GaCo₂Ir₂Fe₂Si [P-4m2]
functional: HSE03
computed E_gap: 0.00 eV

CuAuMn₂N [P4/mmm]
functional: BEEF-vdW
formation energy per atom: -0.13 eV atom⁻¹

Al₆Cu₃Ru [P3m1]
functional: PET-OMat-S (machine-learned potential)
bulk modulus K: 112 GPa

WTeO₆ [Cmmm]
functional: PET-MAD-S 1.6 (machine-learned potential)
cell volume per atom: 14.7 A^3/atom

Bi₂Hg₃S₂Cl₈ [C2/m], (100)-plane biaxial strain: +1.6%, cell clamped out of plane
functional: HSE06@PBE
computed E_gap: 3.93 eV
measured: unstrained Bi2Hg3S2Cl8 (C2/m): band gap = 3.26 eV (optical measurement)

In3BSb4 [Amm2]
functional: r2SCAN
formation energy per atom: 0.09 eV atom⁻¹

Sn₇Co₂La₃ [Cmmm]
functional: GAM
density of electronic states g(E) within roughly 0.4 eV on either side of the Fermi level: 0.665 states/eV per atom

NiCo₂Si₂ [R3m]
functional: LDA
density of electronic states g(E) within roughly 0.2 eV on either side of the Fermi level: 0.471 states/eV per atom

Si₂Te₅ [C2/m]
functional: r2SCAN
computed E_gap: 0.00 eV

AgPt [R-3m], +1% biaxial strain parallel to (0001)
functional: PBEsol
cell volume per atom: 15.8 A^3/atom

CB₄Cl₆O [R3m], shear strain of +3% between the [11-20] and [0001] directions
functional: rVV10
energy relative to the unstrained structure: 0.258 meV atom⁻¹
shearing stress: 0.133 GPa

MnSrP [P4/nmm], under 3 GPa pressure
functional: r2SCAN
density of electronic states g(E) within roughly 0.2 eV on either side of the Fermi level: 0.418 states/eV per atom
spin polarization near the Fermi level: -48.54 %
maximum local spin moment: 2.096 μB

GeI₃ [R-3], -3% biaxial strain parallel to (10-10)
functional: PET-OMAD-S+D3(BJ) (machine-learned potential)
cell volume per atom: 35.1 A^3/atom

Ta₅Zr₃N₈ [Amm2]
functional: r2SCAN
bulk modulus K: 316 GPa

SnC6Si [Amm2], -2% uniaxial strain along [010]
functional: rev-vdW-DF2
remark: doubtful: the cells may differ in a second way, such as a distortion that only some of them made, so their differences needn't come from the stated change
energy relative to the unstrained structure: 0.285 meV atom⁻¹
uniaxial stress (+ tensile, − compressive): -0.355 GPa

Al₅Ir₄Mn [P4/mmm], at the lattice parameters of MnCo₄Al₅
functional: PBEsol
net spin moment: 0.12 Bohr magnetons per atom

Cu₂Te₂Se [C2/m]
functional: PBEsol
cell volume per atom: 21.3 A^3/atom

MnV₅Si₂ [P-4m2], under uniaxial strain of +0.75% in the [001] direction
functional: PET-MAD-S 1.6 (machine-learned potential)
cell volume per atom: 12.4 A^3/atom

ULi₄O₅ [I4/m], +2.25% biaxial strain parallel to (001)
functional: PBEsol
cell volume per atom: 10.2 A^3/atom

AgTl₅O₂Te [P4/mmm]
functional: r2SCAN
density of electronic states g(E) within roughly 0.2 eV on either side of the Fermi level: 0.171 states/eV per atom

RuCu3Al4 [P4/mmm]
functional: HSE06
cell volume per atom: 13.2 A^3/atom

CH4As2Te [P21/c]
functional: HSE06+D3(BJ)
cell volume per atom: 18.1 A^3/atom

GaRhHf [P-62m]
functional: MACE-MPA-0 (machine-learned potential)
Voigt–Reuss–Hill shear modulus: 57.49 GPa
Young's modulus E in the Hill approximation: 153.6 GPa
C11: 260.7 GPa
C12: 142.8 GPa
C13: 130.1 GPa
C33: 152.9 GPa

AgCu2F4 [P-42m], at 1 GPa
functional: vdW-DF-cx
density of electronic states g(E) within roughly 0.2 eV on either side of the Fermi level: 0.693 states/eV per atom
spin polarization near the Fermi level: -96.36 %
maximum local spin moment: 0.368 μB

Ga₅CoSc [P4/mmm]
functional: PBEsol
computed E_gap: 0.00 eV

BaSrIn2Al2Te8 [P422]
functional: r2SCAN0
computed min. direct gap: 2.642 eV

Hf₄Ta₂TiZrGe₄ [Pmm2]
functional: r2SCAN
cell volume per atom: 18.4 A^3/atom

Bi₂RuLiO₆ [R3]
functional: HSE06
remark: not the ground state
computed E_gap: 1.34 eV

Au₄Pd₃Hf₂ [C2/m], under uniaxial strain of +2.4% in the [010] direction
functional: r2SCAN
density of electronic states g(E) within roughly 0.2 eV on either side of the Fermi level: 0.321 states/eV per atom
energy relative to the unstrained structure: 3.175 meV atom⁻¹
uniaxial stress (+ tensile, − compressive): 2.479 GPa

SrTl2Se2O8 [R-3m]
functional: HISS+SOC
computed min. direct gap: 5.904 eV
Voigt–Reuss–Hill shear modulus: 4.23 GPa
Young's modulus E in the Hill approximation: 11.98 GPa
C11: 38.16 GPa
C12: 34.89 GPa
C13: 11.68 GPa

Ir₂PtCoGe₂Si₆ [Pm]
functional: PBEsol
cell volume per atom: 15.2 A^3/atom

carbon dioxide (CO₂) [R-3c], under 3 GPa pressure
functional: rVV10
remark: without LO-TO splitting
maximum zone-center phonon frequency (no LO-TO splitting): 2330 cm^-1
measured: CO2 (alpha-CO2 (cubic), Pa-3): highest zone-centre phonon = 2344 cm⁻¹ (film, 65 K, infrared transmission spectroscopy)